Calculated properties

- wurtzite BeTe (space group P63mc), (11-20) surface, 4.0 Å film: HSE06 hybrid DFT calculated E$_g$ 3.77 eV [measured: bulk BeTe (F-43m): band gap 2.8 eV (indirect)]
- trigonal lanthanum yttrium oxide (space group P3m1, No. 156), point defect Cd$_\text{Y}$, 1 of 6 replaced: HSE06 hybrid DFT calculated widest band gap in the vicinity of the Fermi level 4.937 eV, calculated highest occupied to lowest unoccupied eigenvalue gap 0.085 eV, net spin magnetic moment per cell 1 μB, maximum site-projected spin moment 0.103 μB
- diamond cubic tin: optB88-vdW density of states within about 0.2 eV of the Fermi energy 0.093 states/eV per atom
- Nb2O5 (space group P2/m): DFT-LDA volume 13.5 Å³/atom [measured: Nb2O5 (C2/c): volume 11.91 Å³/atom (diffraction)]
- polar orthorhombic zirconia, neutral point defect V$_\text{O}$ (3-fold site), zirconium-rich, 24 atoms/cell: r2SCAN meta-GGA formation energy E$_f$ 0.96 eV
- WZ gallium arsenide, (11$\bar{2}$0) surface, 4.0-Å-thick slab: DFT (PBEsol) ionization energy 5.53 eV [measured: GaAs (F-43m): ionisation energy 5.47 eV (vacuum-cleaved surface)]
- rhombohedral RuCoAl$_4$ (space group R$\bar{3}$m, No. 166), (11$\bar{2}$0) surface, 8.1-Å-thick slab: DFT (PBEsol) work function 4.53 eV
- trigonal ordered Cd$_{0.25}$Zn$_{0.75}$S$_{0.5}$Se$_{0.5}$ (space group P3m1, No. 156): DFT (PBE) enthalpy of formation -0.69 eV atom⁻¹
- tetragonal ordered Ba$_{0.5}$Sr$_{0.5}$TiO$_3$ (space group P4mm, No. 99), point defect F$_\text{O}$ (site 2 of 4), 1 of 24 replaced: DFT (PBE) substitution energy -0.58 eV
- lead, (0001) film, ≈12-Å-thick layer: MS2 work function 3.86 eV
- orthorhombic lithium gallate (space group Pna2$_1$, No. 33), (100) surface, 13.5-Å-thick slab: DFT-LDA calculated E$_g$ 1.93 eV [measured: bulk LiGaO2 (orthorhombic, Pna21): band gap 5.6 eV]
- trigonal ordered Hg$_{0.25}$Mg$_{0.75}$S$_{0.5}$Te$_{0.5}$ (space group P3m1, No. 156), (11$\bar{2}$0) surface, 8.6-Å-thick slab: WC ionization energy 5.54 eV
- rhombohedral TlAlSSe (space group R3m, No. 160): PET-OMAD-S (machine-learned potential) enthalpy of formation -0.75 eV atom⁻¹
- WN (space group P63/mmc): DFT (PBEsol) a 2.836 Å, cell length c 11.51 Å
- TiRuSi, (001) film, about 7 Å thick (on the ordered crystal's own axes), with Pt for the outermost Si: DFT-LDA work function 4.63 eV
- tetragonal ordered Mg$_{0.5}$Cd$_{0.5}$O (space group P4/mmm, No. 123): WC calculated E$_g$ 0.24 eV
- hexagonal boron phosphide (space group P$\bar{6}$m2, No. 187), sheet, N = 2 layers: rev-vdW-DF2 (remark: doubtful) EA 4.56 eV
- HfZrS2Te2 (space group Pm), sheet, 1 layer: PET-MAD-S 1.6 (machine-learned potential) (remark: doubtful: it includes the strain energy of another functional's geometry) enthalpy of formation -1.39 eV atom⁻¹
- aluminum arsenide, (110) surface, 18.2-Å-thick slab: DFT-LDA (remark: doubtful: it includes the strain energy of another functional's geometry) specific surface energy 0.90 J/m²
- rhombohedral GaBAs$_2$ (space group R3m, No. 160), point defect Al$_\text{Ga}$, 1 of 7 replaced: HSE06@PBE calculated widest band gap in the vicinity of the Fermi level 1.091 eV, calculated highest occupied to lowest unoccupied eigenvalue gap 1.091 eV
- trigonal PdAuSn$_2$ (space group P$\bar{3}$m1, No. 164), (11$\bar{2}$0) surface, 8.3-Å-thick slab: DFT (PBE) calculated E$_g$ 0.00 eV
- ordered GaTe$_{0.25}$Se$_{0.25}$S$_{0.5}$, sheet: GLLB-SC effective mass of electrons 0.33 m0
- tetragonal W$_2$NiAl$_5$ (space group P4/mmm, No. 123), neutral point defect Al$_\text{W}$ (next to 8 Al and 4 Ni), supercell size: 32 atoms: DFT (PBEsol) (remark: doubtful) net spin magnetic moment per cell 0.002 μB
- CrB-type tantalum monoboride, (001) surface, 4.7-Å-thick slab: r2SCAN meta-GGA work function 3.89 eV [measured: TaB (Cmcm): work function 2.9 eV]
- HfZrTi2O8 (space group I-4), neutral O vacancy (site 2 of 2), 24-atom cell, from the pure elements: SevenNet-0 (machine-learned potential) formation energy E$_f$ 5.83 eV
- trigonal HfTaNbC$_3$ (space group P$\bar{3}$m1, No. 164), point defect Sc$_\text{Hf}$, 1 of 6 replaced: DFT (PBE) density of states within about 0.4 eV of the Fermi energy 0.277 states/eV per atom
- rhombohedral iron palladium (space group R$\bar{3}$m, No. 166): r2SCAN meta-GGA density of states within about 0.4 eV of the Fermi energy 0.789 states/eV per atom, spin polarization P close to the Fermi level -67.01 %, maximum site-projected spin moment 3.119 μB [measured: FePd (P4/mmm): ordered moment 2.9 μB (for Fe, neutron diffraction)]
- cubic spinel zinc thioaluminate, neutral point defect V$_\text{Zn}$, 28-site supercell, all Δμ = 0 relative to the elemental phases: r2SCAN meta-GGA formation energy E$_f$ 4.25 eV
- monoclinic ordered TiSi$_{0.5}$Ge$_{0.5}$ (space group C2/m, No. 12), (010) surface, 5.4-Å-thick slab: r2SCAN+SOC density of states within about 0.2 eV of the Fermi energy 0.825 states/eV per atom
- ferroelectric lithium niobate (space group R3c, No. 161), (11$\bar{2}$0) surface, 10.3-Å-thick slab: HSE06@PBE calculated E$_g$ 5.05 eV [measured: bulk LiNbO3 (R3c): band gap 4.19 eV (ultraviolet reflectivity)]
- tetragonal strontium disilicide, (110) surface, 6.3-Å-thick slab: DFT (PBE) specific surface energy 0.65 J/m²
- K2Na3Cl5 (space group I4/mmm), (100) surface, 4.2 Å film: r2SCAN meta-GGA ionization energy 6.55 eV